Calculated properties

* WMo3Se8 [Imm2], (010) in-plane biaxial strain of +1.6%: GFN1-xTB (tight binding) mean electron mass 0.85 electron masses
* Hg5ZnSSe5 [Pm]: Stillinger-Weber (force field) (remark: without LO-TO splitting) top optical phonon 400 cm⁻¹
* LaGa5Al2O12 [R3]: HSE06@PBE computed smallest direct gap 4.402 eV
* BiSb3Se3Te3 [R3m], -0.8% strain applied along the [100] axis: PBE+D3 computed smallest direct gap 0.218 eV
* LaNi2As2 [P4/nmm]: GGA-PBE volume 17.2 Å³ per atom
* GdGaO3 [C2/m]: SevenNet-l3i5 (machine-learned potential) volume 14.1 Å³ per atom
* Ga4Al2N3P3 [P3m1], +2% biaxial strain in the (0001) plane, other dimensions held: GGA-PBEsol mean distance to the nearest neighbour 2.081 Å, shortest distance from Al to its first shell of neighbours 1.891 Å, longest distance from Al to its first shell of neighbours 2.102 Å
* In3GaN3As [Pm], -2.4% strain applied along the [100] axis: LDA density of states within about 0.2 eV of the Fermi level 0.112 states/eV per atom, energy relative to the unstrained cell 5.500 meV/atom, uniaxial stress, positive in tension -4.303 GPa
* NbW2Mo [Pmmm], sheared by +2.25% between the [100] and [001] axes: r²SCAN density of states within about 0.2 eV of the Fermi level 0.393 states/eV per atom, mean Fermi velocity 7.885 10⁵ m/s, energy relative to the unstrained cell 2.401 meV/atom, shear stress 2.112 GPa
* Sb2Te3 [R-3m]: MACE-MPA-0+D3(BJ) (machine-learned potential) lowest optical phonon at the zone centre (negative if imaginary) 55.86 cm⁻¹
* W4SeS7 [R3m], under biaxial strain of +1% in the (0001) plane, other dimensions fixed: HSE06@PBE computed band gap 1.38 eV
* AlN, (11-20) in-plane biaxial strain of +2.4%: MEAM (force field) volume 10.7 Å³ per atom [lab value: unstrained AlN (P63mc): volume = 10.43 Å³/atom (diffraction)]
* Ge [P43212], +1.2% uniaxial strain along [110]: GFN1-xTB (tight binding) lowest optical phonon at the zone centre (negative if imaginary) 53.04 cm⁻¹
* Ga2NP [P3m1]: PET-OMAD-S (machine-learned potential) energy of formation -0.26 eV per atom
* BiPO4 [Cmmm]: GGA-PBE density 7.048 g/cm³, mean distance to the nearest neighbour 1.829 Å, lattice constant a 6.912 Å, lattice constant b 7.087 Å, lattice constant c 2.924 Å, mean distance from the P site to its 6 nearest neighbours 1.788 Å [lab value: BiPO4 (P21/m): density = 6.323 g/cm³]
* hexagonal diamond Si: SCAN volume 20.1 Å³ per atom [lab value: Si (Fd-3m): volume = 20.02 Å³/atom (298 K, diffraction)]
* Ag5SnPbO6 [P312]: GGA-PBE volume 15.3 Å³ per atom
* HfWNb2N4 [P2/m]: PET-OMat-S (machine-learned potential) (remark: without LO-TO splitting) top optical phonon 539 cm⁻¹
* ScCu2InO4 [C2/m], +1.5% strain along [001], no Poisson relaxation: GLLB-SC computed band gap 2.69 eV
* Cd2InVO6 [C2/m], +2% strain applied along the [001] axis: MACE-MPA-0 (machine-learned potential) volume 12.2 Å³ per atom
* Mg6As3Bi [R-3m], (0001) in-plane biaxial strain of +1.5%: GGA-PBEsol density of states within about 0.2 eV of the Fermi level 0.218 states/eV per atom, energy relative to the unstrained cell 2.619 meV/atom, mean in-plane stress, positive in tension 0.912 GPa
* AlBN2 [Cm], under biaxial strain of +1% in the (001) plane, other dimensions fixed: GGA-PBE static permittivity 11.2
* FeCo2 [P-6m2], (0001) in-plane biaxial strain of +1.2%: GGA-PBEsol net moment 1.65 μB per atom
* YScGaN3 [I4mm]: GGA-PBEsol density 5.655 g/cm³, mean distance to the nearest neighbour 2.127 Å, lattice constant a 3.206 Å, lattice constant c 14.03 Å, mean distance from the Ga site to its 6 nearest neighbours 2.312 Å